Task: estimate the LDA result for Pb substituting for Ge (Pb_Ge) in scheelite ZrGeO4 (sublattice concentration 1/4).
Answer: theoretical largest eigenvalue gap in the neighborhood of the Fermi level 2.736 eV and theoretical highest occupied to lowest unoccupied eigenvalue gap 2.736 eV

Task: estimate the PBEsol result for ordered In0.75Ga0.25P (P-4m2).
Answer: theoretical largest eigenvalue gap in the neighborhood of the Fermi level 0.701 eV and theoretical highest occupied to lowest unoccupied eigenvalue gap 0.701 eV
When In0.75Ga0.25P (P63mc) is measured, the band gap is 1.6 eV (nanostructure, 10 K, photoluminescence assigned to band-to-band emission).

Q: What does PBEsol give for P substituting for Te (next to 5 La and 1 Te) in La3NTe3 (C2/m) (16.7% P) (remark: doubtful)?
A: The theoretical largest eigenvalue gap in the neighborhood of the Fermi level is 0.723 eV.

Q: What does HSE06 give for Cd5ZnS5Te (P3m1)?
A: The theoretical largest eigenvalue gap in the neighborhood of the Fermi level is 0.602 eV and the theoretical highest occupied to lowest unoccupied eigenvalue gap is 0.602 eV.

Task: estimate the HISS result for N substituting for O (N_O) (next to 1 Fe and 3 Ti) in ferrous pseudobrookite (FeTi2O5) (sublattice concentration 1/30) (remark: doubtful).
Answer: theoretical largest eigenvalue gap in the neighborhood of the Fermi level 1.530 eV

Task: estimate the PBEsol result for Ni substituting for Ga in hexagonal InGaO3 (P63/mmc) (1 in 8).
Answer: theoretical largest eigenvalue gap in the neighborhood of the Fermi level 0.274 eV and theoretical highest occupied to lowest unoccupied eigenvalue gap 0.000 eV
In experiments on undoped InGaO3 (β-Ga2O3 type, C2/m), the band gap is 3.3 eV (approximate).

Q: What does HSE06 give for BeCdGe2As4 (I-4)?
A: The theoretical largest eigenvalue gap in the neighborhood of the Fermi level is 1.042 eV and the theoretical highest occupied to lowest unoccupied eigenvalue gap is 1.042 eV.

Task: estimate the HSE06+D3(BJ) result for Sb2S2Se (R-3m).
Answer: theoretical largest eigenvalue gap in the neighborhood of the Fermi level 0.881 eV and theoretical highest occupied to lowest unoccupied eigenvalue gap 0.881 eV
Experiment gives Sb2S2Se (alloy, Pnma) a band gap of 1.42 eV (film, optical transmission).

Task: estimate the mBEEF result for Ga3AlNAs3 (Pmm2).
Answer: theoretical largest eigenvalue gap in the neighborhood of the Fermi level 0.219 eV and theoretical highest occupied to lowest unoccupied eigenvalue gap 0.219 eV

Q: What does HSE06 give for Cl substituting for I (Cl_I) in Ba2MgS2I2 (I4/mmm) (sublattice concentration 1/18)?
A: The theoretical largest eigenvalue gap in the neighborhood of the Fermi level is 3.341 eV and the theoretical highest occupied to lowest unoccupied eigenvalue gap is 3.341 eV.

Task: estimate the PBE0 result for Ni substituting for Rh (Ni_Rh) in La7Rh3 (P63mc) (sublattice concentration 1/12) (remark: doubtful).
Answer: theoretical largest eigenvalue gap in the neighborhood of the Fermi level 0.770 eV, theoretical highest occupied to lowest unoccupied eigenvalue gap 0.770 eV and net magnetic moment of the simulation cell (spin only) 1 Bohr magnetons
As measured, undoped La7Rh3 (D10_2, P63mc) has a band gap of 0 eV (a metal, no gap).

Task: estimate the HSE06 result for V substituting for Sn in SrSnS3 (R-3) (1 in 6).
Answer: theoretical largest eigenvalue gap in the neighborhood of the Fermi level 1.912 eV, theoretical highest occupied to lowest unoccupied eigenvalue gap 1.912 eV, net magnetic moment of the simulation cell (spin only) 1 Bohr magnetons and highest spin magnetic moment among all atomic sites 1.074 Bohr magnetons

Q: What does HSE06 give for HFeO2 (P1)?
A: The theoretical largest eigenvalue gap in the neighborhood of the Fermi level is 3.386 eV, the theoretical highest occupied to lowest unoccupied eigenvalue gap is 3.386 eV and the highest spin magnetic moment among all atomic sites is 4.120 Bohr magnetons.
As measured, HFeO2 (Pnma) has an ordered moment of 3.8 μB (powder, for Fe, quoted from Bocquet and Kennedy).

Task: estimate the PBEsol result for a sheet of NaTaOCl4.
Answer: theoretical largest eigenvalue gap in the neighborhood of the Fermi level 2.788 eV and theoretical highest occupied to lowest unoccupied eigenvalue gap 2.788 eV

Q: What does HSE06 give for YVO3 (Pnma)?
A: The theoretical largest eigenvalue gap in the neighborhood of the Fermi level is 2.372 eV, the theoretical highest occupied to lowest unoccupied eigenvalue gap is 2.372 eV and the highest spin magnetic moment among all atomic sites is 1.634 Bohr magnetons.
When it is measured, the band gap is 1.5 eV (orthorhombic perovskite, G-type spin and C-type orbital order, single crystal, 10 K, reflectivity with Kramers-Kronig analysis) and the ordered moment is 1.6 μB (distorted perovskite, below 71 K, for V, neutron scattering).

Q: What does r2SCAN give for Cr substituting for Mg (Cr_Mg) (6-fold site) in Mg3Nb6O11 (P-3m1) (sublattice concentration 1/6) (remark: doubtful: the moment doesn't fit the electron count, so bands are partly filled on this k-mesh)?
A: The theoretical largest eigenvalue gap in the neighborhood of the Fermi level is 0.246 eV and the theoretical highest occupied to lowest unoccupied eigenvalue gap is 0.000 eV.